HSE03 run on CoNi2O6W (R3, no. 146), at 8 GPa finished: largest spin moment on one atom = 2.639 μB
PBEsol run on Cl2FeInO2, two-dimensional (2D) nanosheet finished: largest spin moment on one atom = 3.859 μB
r2SCAN run on CdCoF6Fe (C2/c, no. 15) finished: largest spin moment on one atom = 3.720 μB
PBE run on AlO4V2 (I41/amd, no. 141) finished: largest spin moment on one atom = 1.630 μB
HSE06 run on CdCo3O4 (Pm, no. 6) (remark: not the ground state) finished: largest spin moment on one atom = 2.479 μB
revTPSS run on MoSe6TaV2 (R3, no. 146), +2.25% biaxial strain in the (0001) plane, other dimensions held (remark: doubtful) finished: largest spin moment on one atom = 2.133 μB
PBE+D3(BJ) run on NiBr2 (nickel bromide) (R-3m, no. 166), +1.6% biaxial strain in the (0001) plane finished: largest spin moment on one atom = 1.372 μB, energy relative to the unstrained cell = 3.524 meV/atom, mean in-plane stress, positive in tension = 1.571 GPa [experimental value: unstrained NiBr2 (R-3m): ordered moment 2 μB (for Ni)]
mBJ run on R-phase bismuth ferrite finished: largest spin moment on one atom = 3.993 μB [experimental value: ordered moment 3.7 μB (perovskite, for Fe, neutron diffraction)]
rVV10 run on FeH4MnO4 (P2/m, no. 10) (remark: not the ground state) finished: largest spin moment on one atom = 4.181 μB
r2SCAN run on F2Ni4O9Pb2 (C2/m, no. 12) finished: largest spin moment on one atom = 1.350 μB
PBE run on Lu5Co2In4 (Pbam) finished: largest spin moment on one atom = 0.000 μB
PBE+U run on ilmenite (FeO3Ti), +2% uniaxial strain along [0001], other dimensions held finished: largest spin moment on one atom = 3.591 μB [experimental value: unstrained FeO3Ti (R-3): ordered moment 4 μB (for Fe, approximate, neutron diffraction)]
LDA run on FeS2Se2Zr2 (Cm, no. 8), -0.5% biaxial strain in the (001) plane finished: largest spin moment on one atom = 2.394 μB
r2SCAN run on Cs2F9Ni2Rb (P63/mmc, no. 194) finished: largest spin moment on one atom = 1.010 μB
PBE run on FeRbTe2 (C2/c, no. 15), -0.75% biaxial strain in the (100) plane finished: largest spin moment on one atom = 2.916 μB, energy relative to the unstrained cell = 0.318 meV/atom, mean in-plane stress, positive in tension = -0.178 GPa
PBE+U run on Ba2CoInO5 (Imma, no. 74) finished: largest spin moment on one atom = 2.860 μB
LAK run on F6MnNaV (P42nm, no. 102) finished: largest spin moment on one atom = 4.602 μB
PBE run on Mn3TeO6 (manganese orthotellurate) (R-3, no. 148), +2% biaxial strain in the (0001) plane, other dimensions held (remark: not the ground state) finished: largest spin moment on one atom = 4.469 μB, energy relative to the unstrained cell = 7.242 meV/atom, mean in-plane stress, positive in tension = 4.814 GPa
HSE06 run on NbO4V (Cmmm, no. 65) finished: largest spin moment on one atom = 1.469 μB
PBE run on rhodochrosite (manganese carbonate) (R-3c, no. 167), -1% biaxial strain in the (0001) plane finished: largest spin moment on one atom = 4.487 μB, energy relative to the unstrained cell = 1.577 meV/atom, mean in-plane stress, positive in tension = -2.120 GPa [experimental value: unstrained MnCO3 (calcite, R-3c): ordered moment 5 μB (for Mn)]
LDA+U run on O4TiV (Pnc2, no. 30), -3.6% biaxial strain in the (100) plane finished: largest spin moment on one atom = 0.983 μB
LDA run on CrGeTe3 (R-3, no. 148), -1% biaxial strain in the (0001) plane finished: largest spin moment on one atom = 3.420 μB [experimental value: unstrained CrGeTe3 (layered van der Waals crystal, ferromagnetic, R-3): ordered moment 3 μB (single crystal, for Cr, 10 K, magnetization)]
revPBE run on As2EuKPt2 (P-3m1, no. 164) finished: largest spin moment on one atom = 6.558 μB
r2SCAN run on Ca2CrCu2O5 (Cmmm, no. 65) finished: largest spin moment on one atom = 3.360 μB